Calculated properties

Q: What does PBEsol give for Heusler MnNi2Sn in Fm-3m?
A: The density of states within about 0.2 eV of the Fermi level is 0.658 states/eV per atom, the mean Fermi velocity is 4.405 10⁵ m/s, the spin polarisation near the Fermi level is -27.73 % and the largest spin moment on one atom is 3.466 μB.

Q: What does PBE give for 4H-CSi (P63mc before relaxation)?
A: The theoretical band gap is 2.21 eV.
Experimentally, it has a band gap of 3.26 eV (4H polytype).

Task: estimate the PBE result for Hf4TiCN4 in R3m (+1.5% uniaxial strain along [11-20], other dimensions held).
Answer: density of states within about 0.2 eV of the Fermi level 0.307 states/eV per atom, energy relative to the unstrained cell 3.461 meV/atom and uniaxial stress, positive in tension 6.578 GPa

Q: What does PBEsol give for rhombohedral AlGaInO6Sc in R3 (+1.5% [0001] uniaxial strain, lateral dimensions fixed)?
A: The mean electron effective mass is 0.33 electron masses.

Q: What does LDA give for ScNb in R-3m (remark: doubtful: it includes the strain energy of another functional's geometry)?
A: The formation energy is 0.24 eV per atom.

Task: estimate the PBE result for rhombohedral GaInO3 in R3c (biaxial ε∥ = +3%, (11-20) plane) (remark: doubtful).
Answer: hole mass (harmonic mean over directions) 2.296 m_e

Q: What does PBE give for trigonal CaCd2P2 in P-3m1?
A: The volume is 22.8 Å³ per atom.
Experimentally, CaCd2P2 (P-3m1) has a volume of 22.28 Å³/atom (diffraction).

Q: What does PW91 give for a 2D sheet of InSe (ε_biax = +0.75% in plane)?
A: The mean electron effective mass is 0.18 electron masses.

Q: What does PBEsol give for monoclinic ordered Ta0.5Nb0.5NiAl2 in Cm?
A: The volume is 14.4 Å³ per atom.

Q: What does PBEsol+D3 give for trigonal ordered Al0.5In0.5GaO3 in P-3m1 (biaxial ε∥ = +1%, (0001) plane) (remark: doubtful)?
A: The hole mass (harmonic mean over directions) is 1.916 m_e.

Q: What does PET-MAD-S 1.6 (machine-learned potential) give for MgZnO2 in P-3m1 (remark: without LO-TO splitting)?
A: The highest zone-center phonon frequency is 670 cm⁻¹.

Task: estimate the PBEsol result for tetragonal NbO6Sr2Ti in P4/mmm (biaxially strained by +1.6% in the (110) plane, cell otherwise fixed).
Answer: density of states within about 0.2 eV of the Fermi level 0.217 states/eV per atom, energy relative to the unstrained cell 8.106 meV/atom and mean in-plane stress, positive in tension 6.632 GPa

Q: What does RPBE give for SnWO5 in Pm?
A: The volume is 14.2 Å³ per atom.

Task: estimate the r2SCAN result for hexagonal GePb in P63mc (biaxially strained by +1.5% in the (11-20) plane, cell otherwise fixed).
Answer: density of states within about 0.2 eV of the Fermi level 0.125 states/eV per atom, energy relative to the unstrained cell 3.893 meV/atom and mean in-plane stress, positive in tension 1.434 GPa

Q: What does PET-OMAD-S (machine-learned potential) give for NiAs-type BiPt (remark: without LO-TO splitting)?
A: The highest zone-center phonon frequency is 167 cm⁻¹.

Task: estimate the PBEsol result for orthorhombic Fe2Mn2N in Cmmm.
Answer: volume 9.8 Å³ per atom

Task: estimate the PBEsol result for rhombohedral B2HgO6Sr2 in R-3m (using the Ba2HgB2O6 cell parameters).
Answer: hole mass (harmonic mean over directions) 1.427 m_e

Task: estimate the PBEsol result for SnSi4Ge5 in R3m (-0.75% biaxial strain in the (0001) plane).
Answer: volume 22.3 Å³ per atom

Q: What does PBEsol give for a sheet of SnPtS4?
A: The hole mass (harmonic mean over directions) is 0.477 m_e.

Task: estimate the r²SCAN+rVV10 result for 1T-SSeSn.
Answer: theoretical smallest direct gap 1.563 eV

Q: What does PBEsol give for layered CoLiO2 in R-3m (biaxial ε∥ = -0.5%, (11-20) plane) (remark: doubtful)?
A: The mean electron effective mass is 1.53 electron masses.

Task: estimate the SevenNet-0 (machine-learned potential) result for monoclinic O3S3Sc4 in P2/m (8 GPa) (remark: doubtful: it relaxed to a cell whose proportions differ from the given one's by over 8%).
Answer: volume 14.2 Å³ per atom

Task: estimate the LDA result for a 2D sheet of Sb2Te3 (ε_biax = +1.5% in plane) (remark: without LO-TO splitting).
Answer: highest zone-center phonon frequency 174 cm⁻¹

Task: estimate the PBE result for trigonal ordered Sc0.75Al0.25N in P3m1 (using the In3AlN4 cell parameters).
Answer: bulk modulus 107 GPa